With DFT-r2SCAN, we obtain for alpha-MoB2 (+1% uniaxial strain along [1-100], other dimensions held) a calculated band gap of 0.00 eV. When unstrained MoB2 (hexagonal, P6/mmm) is measured, the band gap is 0 eV (metallic, no gap). With DFT-r2SCAN, we obtain for cubic LiAlF6 (space group Fm-3m, #225) a volume of 12.8 Å³ per atom. Calculations on rhombohedral Sn2Mn3Se2 (space group R-3m, #166) with DFT-HSE06 yield a largest spin moment on one atom of 3.490 μB. Calculations on tetragonal Al2InTlPo4 (space group I422, #97) with DFT-HSE06 yield a calculated band gap of 0.28 eV. With DFT-r2SCAN, we obtain for W3MoO12 (space group I4mm) (-2.4% uniaxial strain along [100]) an onset of strong absorption (10 per μm) of 2.153 eV, a reflectance at 589 nm of 23.63 %, a refractive index at 589 nm of 2.809, a refractive index at 193 nm of 1.497 and an extinction coefficient at 193 nm of 0.922. With DFT-HSE06, we obtain for Ti4B2SnPb (space group P2/m) a bulk modulus of 119 GPa. Calculations on cubic GaLuY6O (space group F-43m, #216) with DFT-PBEsol yield a density of states within about 0.2 eV of the Fermi level of 0.915 states/eV per atom. Calculations on MgCN2 (space group R-3m) (-2% uniaxial strain along [0001]) with DFT-HSE06 yield a calculated band gap of 5.35 eV. With SCAN, we obtain for orthorhombic GaCd2AgO4 (space group Fmm2, #42) a density of states within about 0.4 eV of the Fermi level of 0.251 states/eV per atom. With DFT-HSE06, we obtain for ScTe (space group P63/mmc) a volume of 25.0 Å³ per atom. In the lab, it shows a volume of 24.71 Å³/atom (293 K, diffraction). With PET-OMat-S (machine-learned potential), we obtain for tetragonal AgMn2Nb3 (space group P4/mmm, #123) (remark: without LO-TO splitting) a highest zone-center phonon of 262 cm⁻¹. Calculations on orthorhombic Zn5Ag (space group Cmmm, #65) (-0.75% uniaxial strain along [010]) with DFT-r2SCAN yield a density of states within about 0.2 eV of the Fermi level of 0.279 states/eV per atom, an energy relative to the unstrained cell of 0.268 meV/atom and a uniaxial stress, positive in tension of -0.791 GPa. Calculations on CaLaAgSSe2 (space group Cmcm) with DFT-PBEsol yield an elastic Debye temperature of 227.3 K. With DFT (LDA), we obtain for LiBi (space group P4/mmm) a density of states within about 0.2 eV of the Fermi level of 0.310 states/eV per atom and a mean Fermi velocity of 13.94 10⁵ m/s. With PET-MAD-S 1.6 (machine-learned potential), we obtain for HfTiP (space group P-62m) a bulk modulus of 140 GPa. With r²SCAN-L, we obtain for rhombohedral Cd2KGe2As3 (space group R-3m, #166) a density of states within about 0.2 eV of the Fermi level of 0.262 states/eV per atom.